Formula & Space group & Case & measured & Method & Result \\
\hline
barium lutetium manganese oxide (BaLuMn$_{2}$O$_{6}$) & P4/mmm, no. 123 & - & - & DFT-PBEsol & polycrystalline transverse sound velocity 3.578 km/s; elastic-constant Debye temperature T$_{D}$ 531.0 K \\
AuSi$_{4}$Sb$_{2}$ & C2/m, no. 12 & (001) biaxial strain, ε = +2% & - & r2SCAN+SOC & density of states within about 0.2 eV of the Fermi energy 0.348 states/eV per atom \\
gold aluminum gallium oxide (Au$_{4}$AlGa$_{3}$O$_{8}$) & P1, no. 1 & - & - & DFT-PBEsol & mean atomic volume 15.2 Å^3/atom \\
MnCo2Pt9 & P4/mmm & - & - & optB88-vdW & density of states within about 0.4 eV of the Fermi energy 1.187 states/eV per atom; spin polarisation of the electronic states near the Fermi level -31.23 %; highest spin magnetic moment among all atomic sites 3.790 μB \\
W$_{2}$CoPt$_{9}$ intermetallic & P4/mmm, no. 123 & - & - & EAM (force field) & elastic constant C$_{44}$ 60.89 GPa; ν (Hill average) 0.403; polycrystalline longitudinal sound velocity 3.861 km/s; polycrystalline transverse sound velocity 1.556 km/s; elastic-constant Debye temperature T$_{D}$ 211.7 K \\
Sr2BiSbO4BrCl & Pm & at 2 GPa & - & DFT (r2SCAN) & harmonic mean of the directional hole effective masses 1.401 m_e \\
HfFeAl$_{5}$ intermetallic & P4/mmm, no. 123 & - & - & MACE-MPA-0 (machine-learned potential) & elastic constant C$_{44}$ 110.6 GPa; ν (Hill average) 0.235; polycrystalline longitudinal sound velocity 6.834 km/s; polycrystalline transverse sound velocity 4.021 km/s; elastic-constant Debye temperature T$_{D}$ 528.5 K \\
Ti$_{5}$Al$_{4}$ intermetallic & P6$_{3}$/mcm, no. 193 & - & - & DFT (r2SCAN) & formation energy from the elements -0.38 eV/atom \\
cesium tantalum oxide (Cs$_{3}$TaO$_{4}$) & I-42m, no. 121 & - & - & MN15-L & harmonic mean of the directional hole effective masses 2.708 m_e \\
C$_{14}$H$_{24}$Ge$_{2}$ & C2/m, no. 12 & P = 1 GPa & - & HSE06+D3 & maximum distance from H to its first-shell neighbors 1.090 Å; relative volume variation -7.667 % \\
molybdenum iron gallium carbide (MoFeGaC) & P-3m1, no. 164 & - & - & r2SCAN+SOC & total magnetic moment per atom 0.35 μ_B/atom \\
HfSn$_{2}$S$_{5}$Se & Cm, no. 8 & P = 1 GPa & - & r2SCAN+rVV10 & length of lattice vector a 13.43 Å; cell parameter along the b axis 3.657 Å; cell parameter along the c axis 8.593 Å; ρ$_{calc}$ 5.313 g cm⁻³; average nearest-neighbor distance ⟨d$_{NN}$⟩ 2.558 Å; shortest Sn–neighbor distance in the first coordination shell 2.550 Å \\
hafnium manganese carbide (HfMnC) & P-62m, no. 189 & biaxially strained by -2.4% in the (0001) plane, cell otherwise fixed & - & DFT (r2SCAN) & density of states within about 0.2 eV of the Fermi energy 0.493 states/eV per atom; energy relative to the unstrained structure 29.33 meV atom⁻¹; mean in-plane stress (negative in compression) -18.48 GPa \\
pentacene & P-1, no. 2 & P = 2 GPa & C22H14 (P-1) at ambient pressure: optical gap 1.84 eV (single crystal, 20 K, transmission EELS) & DFT (LDA) & calculated band gap 0.45 eV \\
scandium tin selenide (Sc$_{4}$SnSe$_{3}$) & Cmmm, no. 65 & (010) biaxial strain, ε = -1.5% & - & DFT-PBEsol & mean atomic volume 20.3 Å^3/atom \\
Mg2Hf2SbAs & Cmcm & - & - & DFT (r2SCAN) & length of lattice vector a 5.990 Å; cell parameter along the b axis 14.43 Å; cell parameter along the c axis 5.987 Å; ρ$_{calc}$ 7.732 g cm⁻³; average nearest-neighbor distance ⟨d$_{NN}$⟩ 2.821 Å; shortest Mg–neighbor distance in the first coordination shell 2.782 Å \\
Sr$_{4}$GeSeI$_{2}$ & P2/m, no. 10 & - & - & hybrid DFT (HSE06) & calculated minimum direct energy gap 0.670 eV; median energy of optical transitions 4.033 eV \\
BaTiS3 & P3m1 & - & BaTiS3 (P63/mmc): bulk modulus 55.4 GPa (powder, synchrotron XRD in a diamond anvil cell) & DFT-PBEsol & bulk modulus 67 GPa \\
chromium platinum arsenide (CrPt$_{6}$As) & P4/mmm, no. 123 & - & - & optB88-vdW & calculated band gap 0.00 eV \\
Pd5Ag & C2/m & +2% biaxial strain in the (001) plane & - & EAM (force field) & mean atomic volume 15.3 Å^3/atom \\
CrRu$_{3}$ intermetallic & Pm-3m, no. 221 & uniaxially strained by +0.8% along [001] & - & hybrid DFT (HSE06) & calculated band gap 0.00 eV \\
C$_{13}$H$_{9}$BrN$_{2}$O$_{2}$Te & P2$_{1}$/c, no. 14 & - & - & r2SCAN+D3(BJ)-ATM & formation energy from the elements -0.07 eV/atom \\
ScAu$_{2}$Ga$_{7}$ intermetallic & I4/mmm, no. 139 & - & - & DFT (r2SCAN) & density of states within about 0.2 eV of the Fermi energy 0.285 states/eV per atom \\
MgAu5P & P4/mmm & - & - & OFR2 & mean atomic volume 17.5 Å^3/atom \\